Computed values

DFT-r2SCAN run on rhombohedral cadmium metastannate (R32, rhombohedral) finished: bulk modulus B0 = 161 GPa; vs experiment: CdSnO3 (phase not stated): bulk modulus 185 GPa
DFT-PBE run on AgPd6AuSn4 (P-3m1) finished: formation energy per atom = -0.40 eV/atom
rev-vdW-DF2 run on trigonal TaMoSTe₃ (P3m1, trigonal), under uniaxial strain of -2.4% in the [11̄00] direction finished: volume = 23.9 Å^3/atom
SevenNet-0 (machine-learned potential) run on rhombohedral Pb₂OTe (R3̄m, rhombohedral) (remark: without LO-TO splitting) finished: highest phonon wavenumber at q = 0 (without LO–TO splitting) = 173 1/cm
DFT-PBEsol run on tetragonal AlGa₂N₃ (I4̄m2, tetragonal) finished: electron effective mass m* = 0.21 m_e
DFT (LDA) run on trigonal Ga₃Al₃N₄Sb₂ (P3m1, trigonal), at 2 GPa finished: volume = 14.6 Å^3/atom
rev-vdW-DF2 run on monoclinic ordered GeS₀.₂₅Se₀.₇₅ (Pm, monoclinic), (001) biaxial strain, ε = -1.6% finished: calculated band gap = 0.45 eV; vs experiment: GeS0.25Se0.75 (alloy, Pnma): band gap 1.27 eV (nanostructure, diffuse reflectance)
DFT (LDA) run on orthorhombic K₂NiAs₂ (Cmcm, orthorhombic), (100) biaxial strain, ε = +1.2% finished: volume = 24.7 Å^3/atom; vs experiment: unstrained K2NiAs2 (Cmcm): volume 26.32 Å³/atom (diffraction)
DFT-r2SCAN run on trigonal Co₂AuIn₂ (P3m1, trigonal) (remark: doubtful: it includes the strain energy of another functional's geometry) finished: formation energy per atom = 0.11 eV/atom
revTPSS run on tetragonal In₂GaAlP₄ (I4̄, tetragonal), (100) biaxial strain, ε = +2% finished: calculated band gap = 1.36 eV; vs experiment: unstrained Al0.25Ga0.25In0.5P (alloy, F-43m): band gap 2.25 eV (disordered alloy, at direct-indirect crossover composition)
DFT-r2SCAN run on orthorhombic WReO₆ (Cmmm, orthorhombic) (remark: doubtful) finished: formation energy per atom = -1.94 eV/atom
DFT-PBE run on orthorhombic Mg₂ZrO₄ (Imma, orthorhombic), under uniaxial strain of +1% in the [010] direction (remark: doubtful) finished: orientationally averaged effective hole mass (harmonic average) = 1.686 m_e
rigid-ion Morse (force field) run on BaTiSi3O9 (P-6c2), +1% biaxial strain in the (10-10) plane finished: E_strain = 1.967 meV/atom, half-trace of the in-plane stress tensor (compression negative) = 2.259 GPa
DFT-PBE run on GeHf2O6 (C222), +2% biaxial strain in the (100) plane, other dimensions held finished: E_strain = 8.982 meV/atom, half-trace of the in-plane stress tensor (compression negative) = 3.269 GPa
DFT-PBE run on tetragonal In₂GaAl₃P₆ (P4̄m2, tetragonal), (110) biaxial strain, ε = -3% finished: orientationally averaged effective hole mass (harmonic average) = 0.267 m_e
Stillinger-Weber (force field) run on Hg7SSe6 (Imm2) finished: lowest optical phonon frequency at Γ (imaginary shown as negative) = 28.63 1/cm
DFT-PBEsol run on MnFePtCo (P4mm), -3% uniaxial strain along [001] (remark: doubtful) finished: spin polarization P close to the Fermi level = -49.32 %
PBE+D3 run on trigonal ordered GaTe₀.₂₅Se₀.₇₅ (P3m1, trigonal), (0001) biaxial strain, ε = -0.5% finished: orientationally averaged effective hole mass (harmonic average) = 0.185 m_e, E_strain = 0.591 meV/atom, half-trace of the in-plane stress tensor (compression negative) = -0.582 GPa
DFT-PBE run on rhombohedral HfZr₂V₂N₅ (R3̄m, rhombohedral) finished: DOS near EF (about ±0.2 eV) = 0.507 states/eV per atom
MACE-MPA-0+D3(BJ) (machine-learned potential) run on tetragonal ordered HgSe₀.₅Te₀.₅ (P4̄m2, tetragonal) (remark: without LO-TO splitting) finished: highest phonon wavenumber at q = 0 (without LO–TO splitting) = 139 1/cm
non-SCC DFTB (tight binding) run on hexagonal silicon(IV) oxide (P6₃22, hexagonal), at 6 GPa finished: volume = 13.0 Å^3/atom; vs experiment: SiO2 (P3221) at ambient pressure: volume 12.54 Å³/atom (diffraction)
DFT-r2SCAN run on rhombohedral LaScB₂S₆ (R3̄, rhombohedral), same cell size and shape as LuScB₂S₆ finished: orientationally averaged effective hole mass (harmonic average) = 0.660 m_e
DFT-r2SCAN run on rhombohedral Ca₂HgB₂O₆ (R3̄m, rhombohedral) finished: formation energy per atom = -2.44 eV/atom
DFT-PBE run on MoP (P-6m2) finished: (ρλ)_ab = 12.76 10⁻¹⁶ Ω m², (ρλ)_c = 9.062 10⁻¹⁶ Ω m²